Computed values

Calculations on a substitutional Te impurity at the Nb site in T-NbYO<sub>4</sub> (25% Te-doped) with evGW@r2SCAN (remark: doubtful: a reported test of magnetic order or of stability may not show what is said of it) yield a calculated largest energy gap near the Fermi level of 2.246 eV and a calculated ε(lowest unoccupied) − ε(highest occupied) of 2.216 eV. Experiment gives undoped NbYO4 (C2/c) a band gap of 4.4 eV (transmittance).

Calculations on Sc<sub>5</sub>SiS<sub>4</sub> in I4/m with WC (remark: doubtful: it includes the strain energy of another functional's geometry) yield a formation energy per atom of -1.79 eV/atom.

With MACE-MPA-0 (machine-learned potential), we obtain for Ni<sub>4</sub>Pt<sub>8</sub>V<sub>3</sub>Ta in I222 a bulk modulus B<sub>0</sub> of 251 GPa.

With r2SCAN+SOC, we obtain for a substitutional Si impurity at the Ir site in Ir<sub>2</sub>Ba in P4<sub>3</sub>32 (1 out of 16) a mean density of states in a window of roughly ±0.4 eV centred on E<sub>F</sub> of 0.534 states/eV per atom.

With r2SCAN+D3(BJ), we obtain for a neutral Sn monovacancy (site 2 of 2) in Sn<sub>3</sub>Al<sub>2</sub>Zn<sub>3</sub>N<sub>8</sub> in P-4 (supercell size: 32 atoms) a calculated ε(lowest unoccupied) − ε(highest occupied) of 0.000 eV.

Calculations on a (100)-oriented surface of AlGa<sub>4</sub>In in C2/m (d<sub>slab</sub> = 13.5 Å) with HSE06 (remark: doubtful) yield a mean density of states in a window of roughly ±0.2 eV centred on E<sub>F</sub> of 0.318 states/eV per atom.

With B3PW91, we obtain for Al2PBi in I-42d a calculated E<sub>gap</sub> of 1.91 eV.

With PBEsol, we obtain for V<sub>2</sub>Zr<sub>4</sub>C<sub>3</sub>N<sub>3</sub> in P3m1 a mean density of states in a window of roughly ±0.4 eV centred on E<sub>F</sub> of 0.460 states/eV per atom and a max. atomic spin moment m<sub>s</sub> of 0.000 Bohr magnetons.

Calculations on a substitutional Cd impurity at the Al site (site 1 of 2) in Al<sub>3</sub>GaAs<sub>4</sub> in Pmm2 (1 out of 12) with PBEsol yield a calculated largest energy gap near the Fermi level of 1.226 eV and a calculated ε(lowest unoccupied) − ε(highest occupied) of 0.000 eV. Experimentally, undoped Ga0.25Al0.75As (alloy, F-43m) has a band gap of 2.0 eV (300 K, indirect, Schottky barrier photoresponse).

Calculations on Mo5S3Se7 in Cm with HSE06+D3(BJ) (remark: doubtful) yield a CBM effective mass of 0.59 m0.

Calculations on B<sub>3</sub>N<sub>2</sub>As in P3m1 with GFN1-xTB (tight binding) yield a mean density of states in a window of roughly ±0.4 eV centred on E<sub>F</sub> of 0.014 states/eV per atom.

With r2SCAN, we obtain for Au substituting for Cu (site 3 of 3) in Ca2Cu4AlGe3 in C222 (1 in 12) a lattice parameter a of 5.736 Å, a lattice parameter b of 5.739 Å, a c-axis length of 10.54 Å, a mean dopant–neighbour distance over the 5 closest atoms of 2.601 Å and a per-atom volume change ΔV/V<sub>0</sub> of 1.571 %.

With PBEsol, we obtain for a substitutional Mg impurity at the Ag site in AgPt<sub>3</sub> in P-6m2 (1 out of 9) a mean density of states in a window of roughly ±0.4 eV centred on E<sub>F</sub> of 1.085 states/eV per atom.

Calculations on Cs<sub>4</sub>N<sub>6</sub>BrCl in Cmmm with r2SCAN (remark: doubtful) yield a directional harmonic mean hole mass ⟨1/m<sub>h</sub>*⟩⁻¹ of 3.012 m0.

Calculations on a (100)-oriented surface of SnSrS<sub>2</sub> in Pmn2<sub>1</sub> (d<sub>slab</sub> = 4.1 Å) with PBEsol yield a mean distance to the closest neighbouring atom of 2.697 Å, a distance between the top and bottom atomic planes of the slab of 2.029 Å and a minimum interatomic distance of 2.657 Å.

Calculations on a neutral Ba monovacancy in Ga<sub>2</sub>Mg<sub>5</sub>Ba in Immm (supercell size: 32 atoms) with LDA yield a mean density of states in a window of roughly ±0.4 eV centred on E<sub>F</sub> of 0.444 states/eV per atom.